DFT results

Q: What does r²SCAN give for O6 Rb1 U2 in P4/nmm, no. 129?
A: The average volume per atom is 17.2 Å^3/atom.

Q: What does PBE give for ZrTa4C5 in I4/m?
A: The crystallographic density Dx is 12.62 g cm⁻³, the formation energy with respect to competing phases is 5 meV/atom, the cohesion energy is 8.47 eV per atom and the density of states at the Fermi energy is 0.30 per eV per atom.

Task: estimate the r²SCAN result for P2 S6 Sr2 in P2₁/c, no. 14.
Answer: crystallographic density Dx 2.94 g cm⁻³ and cohesion energy 4.13 eV per atom

Task: estimate the PBE result for Ir1 La5 Pb3 in P6₃/mcm, no. 193.
Answer: total magnetic moment per atom 0.00 μ_B/atom

Task: estimate the r²SCAN+rVV10 result for Ba2 O1 Te1 in P4/nmm, no. 129.
Answer: formation energy -2.52 eV per atom

Q: What does r²SCAN+U give for CrMoF5 in P-1?
A: The formation energy is -2.64 eV per atom.

Q: What does PBE give for Au1 Bi1 Cs2 Sr1 in P4/nmm, no. 129?
A: The total magnetic moment per atom is 0.00 μ_B/atom.

Q: What does r²SCAN give for Ti4NiBi2 in I4/mcm (no spin)?
A: The average volume per atom is 19.3 Å^3/atom.

Q: What does HSE06 give for Hg1 Li1 O4 P1 in P-42₁m, no. 113?
A: The calculated energy band gap is 3.66 eV.

Task: estimate the r²SCAN result for O6 Pb1 Re2 in P4/mmm, no. 123.
Answer: crystallographic density Dx 9.67 g cm⁻³, formation energy with respect to competing phases 67 meV/atom, cohesion energy 5.46 eV per atom and density of states at the Fermi energy 0.30 per eV per atom

Task: estimate the r²SCAN+rVV10 result for Ca1 Li3 Mn1 N3 in R-3, no. 148.
Answer: calculated direct gap Eg^dir 1.50 eV
Experiment gives it a band gap of 1.19 eV (powder, diffuse reflectance).

Q: What does r²SCAN give for Co1 P1 Pd1 in P4/nmm, no. 129?
A: The average volume per atom is 12.4 Å^3/atom.